{"formula": "Rb2Li4VSbS8", "sg": "P-42m", "xc": "r²SCAN+rVV10", "G [GPa]": 14, "modulus of elasticity [GPa]": 36}
{"formula": "ZrRe4Ge2", "sg": "P42/mnm", "xc": "r²SCAN", "G [GPa]": 98, "modulus of elasticity [GPa]": 261}
{"formula": "iron monosilicide", "sg": "Pnma", "xc": "r²SCAN", "G [GPa]": 95, "modulus of elasticity [GPa]": 237, "expt.": "FeSi (P213): shear modulus 116.5 GPa (ultrasonic interferometry with synchrotron X-rays), Young's modulus 310 GPa"}
{"formula": "ThTeSe", "sg": "Pnma", "xc": "r²SCAN+rVV10", "G [GPa]": 38, "modulus of elasticity [GPa]": 99}
{"formula": "Cs6SiTeF8", "sg": "Fm-3m", "xc": "r²SCAN+rVV10", "G [GPa]": 14, "modulus of elasticity [GPa]": 35}
{"formula": "NiSb2O6", "sg": "P42/mnm", "xc": "r²SCAN+U", "G [GPa]": 103, "modulus of elasticity [GPa]": 263}
{"formula": "FeGa7(BAs4O16)(AsO4)5", "sg": "P1", "xc": "r²SCAN+U", "G [GPa]": 24, "modulus of elasticity [GPa]": 59}
{"formula": "Cu27Se16", "sg": "P2", "xc": "r²SCAN", "G [GPa]": 22, "modulus of elasticity [GPa]": 60}
{"formula": "Ca2TaSbO7", "sg": "C2/m", "xc": "r²SCAN", "G [GPa]": 107, "modulus of elasticity [GPa]": 265}
{"formula": "Tl2Sc3Ta8C4S14", "sg": "P-3", "xc": "r²SCAN", "G [GPa]": 18, "modulus of elasticity [GPa]": 45}
{"formula": "Mn6ZnB6", "sg": "Cmmm", "xc": "GGA-PBEsol", "G [GPa]": 161, "modulus of elasticity [GPa]": 398}
{"formula": "YCuSb", "sg": "P-6m2", "xc": "r²SCAN", "G [GPa]": 48, "modulus of elasticity [GPa]": 121}
{"formula": "HgSn9Se18", "sg": "R-3m", "xc": "r²SCAN+rVV10", "G [GPa]": 12, "modulus of elasticity [GPa]": 31}
{"formula": "TaCu7P4", "sg": "P-43m", "xc": "r²SCAN", "G [GPa]": 53, "modulus of elasticity [GPa]": 140}
{"formula": "InAl2Sb3", "sg": "P-4m2", "xc": "r²SCAN+rVV10", "G [GPa]": 28, "modulus of elasticity [GPa]": 72}
{"formula": "CrFeCo3RhSi2", "sg": "Pmm2", "xc": "r²SCAN", "G [GPa]": 110, "modulus of elasticity [GPa]": 284}